Calculated properties

| Crystal | Space group | Case | Theory | Calculated band gap [eV] | observed |
|---|---|---|---|---|---|
| Lu2Si2O7 | P21/c | (010) surface, 5.3 Å film | HSE06 | 5.1 | bulk Lu2Si2O7 (C2/m): optical gap = 7.15 eV (10 K, exciton peak in synchrotron VUV luminescence excitation) |
| (11-20) trigonal Co2PtTe6 surface | P-31m, trigonal | 13.4 Å slab | HISS | 0.0 | - |
| Ba2LaAg6 | - | (10-10) film, about 7 Å thick ({11-20} on the underlying hexagonal axes), with Au for the outermost Ag | HISS | 0.0 | - |
| monoclinic ordered In0.5Ga0.5Se | C2/m, monoclinic | freestanding sheet, 2 monolayers | PBEsol+D3 | 1.2 | - |
| RuCo4Si5 | P4/mmm | (101) surface, 11.1 Å film | HSE06 | 0.0 | - |
| TaNbCrRu | - | (110)-oriented film, around 11 Å in thickness | HSE06 | 0.0 | - |
| (100) tetragonal gallium orthotantalate surface | I4_1md, tetragonal | 9.8 Å slab | HSE06 | 3.4 | bulk GaTaO4 (P2/c): band gap = 4.61 eV (powder, diffuse reflectance) |
| (101) tetragonal Ca5Mg4Al surface | P4/mmm, tetragonal | 7.6 Å slab | MS0 | 0.0 | - |
| Ni3Si | Pm-3m | (311) surface, 4.2 Å film | r²SCAN | 0.0 | bulk Ni3Si (Pm-3m): band gap = 0 eV (metallic, no gap) |
| (010) monoclinic Sr2Ga2Al surface | C2/m, monoclinic | 4.6 Å slab | WC | 0.0 | - |
| TaCo2Ni | - | (100)-oriented film, around 9 Å in thickness | HISS | 0.0 | - |
| tetragonal ZrTi2Mn | P4/mmm, tetragonal | - | HSEsol | 0.0 | - |
| tetragonal Mg2IrSi2 | P4/mbm, tetragonal | - | HSE06 | 0.0 | - |
| (100) tetragonal CaRuCuSi2 surface | I-4m2, tetragonal | 9.9 Å slab | N12 | 0.0 | - |
| (100) tetragonal iridium monoboride surface | P4/nmm, tetragonal | 8.5 Å slab | HSE06 | 0.0 | - |
| Zr5Te4 | I4/m | (101) surface, 14.3 Å film | PBEsol | 0.0 | - |